First-principles data

La2Bi3Te3I9 (P31m) by HSE06 with spin-orbit coupling → Rashba parameter at the conduction band minimum (HSE06) 2.09 eV Å, fraction of the CBM spin texture along a single axis (HSE06) 50 %, HSE06 overall share of conduction-band-edge spins along a single axis 50 %, valley splitting at the valence band maximum (HSE06) 0.000 meV, HSE06+SOC band gap indirectness (E_dir − Eg) 0.03 eV
Rb2SnBr4 (Cmce) by r2SCAN+rVV10 → formation energy from the elements -1.48 eV/atom
mercury(II) molybdate (HgMoO4) (C2/c) by r2SCAN, of the electrons alone, at long wavelengths → n 2.226, birefringence 0.342
Hg6TaTe4F9 (P3m1) by DFT-r2SCAN → volumetric mass density 6.55 g/cm³, energy above the convex hull of competing phases 37 meV per atom, cohesive energy of the solid 3.04 eV/atom
BaAlSn (P-6m2) by r2SCAN+rVV10 → volumetric mass density 4.88 g/cm³, energy above the convex hull of competing phases 17 meV per atom, cohesive energy of the solid 3.72 eV/atom, electronic density of states at the Fermi level N(EF) 0.44 per eV per atom
K5Mo4O14F (C2/c) by DFT-HSE06 → computed minimum direct band gap 5.28 eV
Cs2PdI4 (P4/mmm) by r2SCAN+rVV10 → volumetric mass density 4.26 g/cm³, energy above the convex hull of competing phases 33 meV per atom, cohesive energy of the solid 2.80 eV/atom
ordered In0.25Ga0.75Se (R3m), gap: HSE06, wavelength: 589, thickness: 500 by an independent-particle absorption spectrum (r2SCAN+rVV10, shifted to HSE06's gap) → computed blueshift of the optical absorption onset from the electronic band gap 0.21 eV, difference in optical absorption threshold between polarizations 1.23 eV, linear absorption coefficient at a wavelength of 589 nm 1.57 per μm, maximum theoretical power conversion efficiency (PCE) of a solar absorber layer 500 nm thick 22.9 %, index of refraction at 589 nm 2.94, optical anisotropy Δn (589 nm) 0.012
LiAl(CO3)2 (R-3) by the Bethe-Salpeter equation (on r2SCAN's bands) → lowest singlet exciton binding energy from the Bethe–Salpeter equation 2.967 eV, first bright exciton energy above S1 1080 meV, singlet–triplet energy gap ΔEST 366.9 meV
ZnNiF6 (P312) by r2SCAN+U → B0 85 GPa
ordered TlTe0.5S1.5 (Pnma) by r2SCAN+rVV10 → computed band gap 0.88 eV [experiment: smallest direct gap 1.61 eV (UV/Vis/NIR absorption)]
NaHgI (Cmcm) by r2SCAN+rVV10 → computed band gap 0.00 eV
LiCl3 (C2/m) by r2SCAN+rVV10 → mean atomic volume 21.3 A^3/atom
ordered K0.5Na0.5LiSO4 (P3) by a learned potential, harmonic, on a structure that the potential relaxed and DFT didn't → lowest Γ-point optical phonon frequency from a machine-learned potential (negative if imaginary) 99 cm-1, highest Γ-point phonon frequency without LO-TO splitting (machine-learning potential) 1232 cm-1, phonon ω_min over cell-doubling q (ML potential, < 0 if imaginary) 40 cm-1, frequency of the most unstable phonon mode with a machine-learned interatomic potential (negative, or 0 if all modes are stable) 0 cm-1, upper limit of the phonon spectrum predicted by an ML potential 1279 cm-1, mean phonon frequency ⟨ω⟩ (MLIP) 463 cm-1
BiTeO3F (P2_1) by r2SCAN+D4 (remark: without LO-TO splitting) → highest Γ-point phonon frequency 762 cm-1
VCoP (Pnma) by DFT-r2SCAN → magnetic moment 0.00 μB/atom